formula	symmetry	system	experiment	functional	remark	computed E_gap [eV]
AgCuGe2	#164	lattice fixed to that of AgCuSn2	-	PBE	-	0.00
MgO	Fm-3m	+4.5% shear strain between [001] and [110]	unstrained MgO (Fm-3m): band gap = 7.77 eV	PBEsol	-	4.45
rocksalt CsF	-	at a pressure of 6 GPa	CsF (NaCl structure, Fm-3m) at ambient pressure: band gap = 9.8 eV	HSE06@PBE	-	7.37
ScPd3	#221	lattice fixed to that of YPd3	-	r²SCAN	-	0.00
TiAl2	Fm-3m	-	-	PBEsol	-	0.00
α-GeTe	R3m	at 1 GPa	GeTe (distorted rock salt, R3m) at ambient pressure: band gap = 0.6 eV	HSE06@PBE	-	0.71
BAl2AsSb2	#119	-	-	TPSS	doubtful: so small a gap may close between the k-points	0.07
CdTe	-	-	band gap = 1.45 eV (bulk)	HSE06@PBE	-	1.50
3R-YCuO2	-	-	YCuO2 (phase not stated): optical gap = 3.5 eV	HSE06	-	3.96
hexagonal Li3P	#194	-2% (0001) biaxial strain	-	PBE0	-	1.83
PbS	P63/mmc	-	PbS (phase not stated): band gap = 0.41 eV (bulk crystal)	r2SCANh	-	0.42
BaMg2Sb2	#164	at a pressure of 4.5 GPa	-	HSE06@PBE	-	1.24